Simulation summary

We ran SevenNet-0 (machine-learned potential) on LaAg3Zn2 (space group P6/mmm) and found that its G_VRH is 22.20 GPa, its E_Hill is 60.73 GPa, its second-order elastic constant C11 is 101.0 GPa, its second-order elastic constant C12 is 60.86 GPa, its second-order elastic constant C13 is 61.73 GPa and its second-order elastic constant C33 is 121.3 GPa.

When BaO₆PdPt₂ (space group #65) is calculated with MACE-MPA-0 (machine-learned potential), the G_VRH is 48.38 GPa, the E_Hill is 130.0 GPa, the ν_VRH is 0.343, the polycrystalline longitudinal sound velocity is 4.732 km s⁻¹, the polycrystalline shear wave velocity is 2.311 km s⁻¹ and the Debye characteristic temperature from elastic data is 325.6 K.

Experiment gives GeO2 (amorphous) a Young's modulus of 43 GPa. Experiment gives GeO2 (amorphous, vitreous) a shear modulus of 18.1 GPa (298 K). When GeO2 (space group I41/amd) is calculated with PET-OMAD-S (machine-learned potential), the G_VRH is 88.50 GPa, the E_Hill is 227.4 GPa, the second-order elastic constant C11 is 344.2 GPa, the second-order elastic constant C12 is 79.15 GPa, the second-order elastic constant C13 is 124.8 GPa and the second-order elastic constant C33 is 246.1 GPa.

We ran PET-OMat-S (machine-learned potential) on CuNaS (space group #187) and found that its G_VRH is 26.51 GPa, its E_Hill is 67.93 GPa, its second-order elastic constant C11 is 139.4 GPa, its second-order elastic constant C12 is 65.92 GPa, its second-order elastic constant C13 is 9.41 GPa and its second-order elastic constant C33 is 69.60 GPa.

Measurements on CrSi2 (P6222) find a shear modulus of 153.3 GPa (single crystal), a Young's modulus of 354.6 GPa, a Poisson's ratio of 0.16 (single crystal) and a Debye temperature of 793 K (single crystal, from elastic constants, from the single-crystal elastic constants of Nakamura). We ran PBEsol on CrSi₂ (space group #70) and found that its G_VRH is 146.9 GPa, its E_Hill is 357.4 GPa, its ν_VRH is 0.217, its polycrystalline longitudinal sound velocity is 8.861 km s⁻¹, its polycrystalline shear wave velocity is 5.329 km s⁻¹ and its Debye characteristic temperature from elastic data is 775.7 K.

We ran r2SCAN on CaHfN₂ (space group #166) and found that its G_VRH is 142.6 GPa, its E_Hill is 340.2 GPa, its second-order elastic constant C11 is 402.4 GPa, its second-order elastic constant C12 is 90.65 GPa and its second-order elastic constant C13 is 75.29 GPa.

We ran MACE-MPA-0 (machine-learned potential) on Co6N (space group P-31m) and found that its G_VRH is 88.36 GPa, its E_Hill is 228.0 GPa, its second-order elastic constant C11 is 310.9 GPa, its second-order elastic constant C12 is 126.8 GPa, its second-order elastic constant C13 is 108.9 GPa and its second-order elastic constant C33 is 320.5 GPa.

We ran PET-OMat-S (machine-learned potential) on CuNiSn4 (space group R-3m) and found that its G_VRH is 20.65 GPa, its E_Hill is 56.42 GPa, its second-order elastic constant C11 is 95.27 GPa, its second-order elastic constant C12 is 55.68 GPa, its second-order elastic constant C13 is 60.48 GPa and its second-order elastic constant C33 is 88.60 GPa.

When As₃PTe₆ (space group #6) is calculated with rVV10, the G_VRH is 18.72 GPa, the E_Hill is 46.83 GPa and the ν_VRH is 0.251.

We ran PBEsol on CaHe2ZrF6 (space group Fm-3m) and found that its G_VRH is 24.26 GPa, its E_Hill is 64.05 GPa, its second-order elastic constant C11 is 153.3 GPa, its second-order elastic constant C12 is 12.33 GPa and its second-order elastic constant C44 is 9.55 GPa.

When Co₂Ga₃Mn (space group #123) is calculated with PET-OMat-S (machine-learned potential), the G_VRH is 65.67 GPa, the E_Hill is 170.8 GPa, the second-order elastic constant C11 is 238.5 GPa, the second-order elastic constant C12 is 82.79 GPa, the second-order elastic constant C13 is 120.6 GPa and the second-order elastic constant C33 is 167.9 GPa.

We ran PBEsol on CaF₆NaY (space group #143) and found that its G_VRH is 45.62 GPa, its E_Hill is 116.1 GPa, its second-order elastic constant C11 is 140.2 GPa, its second-order elastic constant C12 is 52.38 GPa and its second-order elastic constant C13 is 57.11 GPa.